Simulation summary

r2SCAN meta-GGA gives CoAsP in No. 14 a net moment of 0.00 μB per atom.

r2SCAN+DMFT at 600 K with a fixed double counting, paramagnetic predicts that Mn2CoAl in No. 216 (double counting: fixed, bands: r2scan, kelvin: 600) has a paramagnet's gap by DMFT of 0.0 eV, a paramagnet's largest lasting local moment along one axis by DMFT of 2.45 μB and a largest instantaneous local moment along one axis by DMFT of 2.91 μB.

r2SCAN meta-GGA gives ZrVFe in No. 38 a largest atomic moment of 2.40 μB, a magnetisation of 0.18 T and a size of the spin polarisation at Fermi level of 30 %.

G0W0@r2SCAN, before the exciton predicts that MgZn3S4 in No. 215 has a calculated band gap by G0W0, before the exciton of 3.96 eV.

r2SCAN with independent particles and HSE06's gap predicts that Tl3PaF8 in Pm-3m (gap: HSE06, wavelength: 589, thickness: 500) has a spread of the onset of absorption between polarisations of 0.00 eV, an absorption coefficient at 589 nm of 0.00 per μm, a limiting solar efficiency of a film 500 nm thick of 0.0 %, an electronic permittivity by independent particles of 3.13 and a Abbe number of 25.8.

r2SCAN meta-GGA predicts that the HfTa3Si2 (110) surface in No. 42 has a work function of 3.93 eV.

r2SCAN meta-GGA predicts that HfZr2Rh3 in P-3m1 has a shear modulus of 17 GPa and a Young's modulus of 48 GPa.

derived from DFT (r2SCAN) predicts that Ag2GaAlO4 in No. 164 has a band gap of the r2SCAN run from which G0W0 starts of 1.49 eV.

r2SCAN meta-GGA gives Sr2RhNbO6 in No. 148 a shear modulus of 53 GPa and a Young's modulus of 146 GPa.

r2SCAN meta-GGA predicts that CaTeO4 in No. 60 has a volume of 13.8 Å³ per atom. Experimentally, CaTeO4 (Pna21) has a volume of 16.87 Å³/atom (293 K, diffraction).

r2SCAN meta-GGA gives K4Hf5O12 in P-3m1 an energy of formation of -3.24 eV per atom.

the RPA on the bulk modulus (on r2SCAN's orbitals) predicts that LaPd2In in No. 194 has a bulk modulus by the RPA of 91.2 GPa.

RPBE against the same mixture relaxed again predicts that Th2GeN2 in I4/mmm (compare: mixture) has an energy in RPBE above the mixture of its competing phases of 69 meV per atom.

r2SCAN meta-GGA predicts that Fe4CoSiB2 in I4/mcm has a bulk modulus of 208 GPa.

r2SCAN meta-GGA predicts that the La2Au2Cd (201) surface in No. 127 has a surface energy of 0.84 J/m².

r2SCAN+U gives Li4FeSbO6 in No. 5 a calculated band gap of 2.77 eV.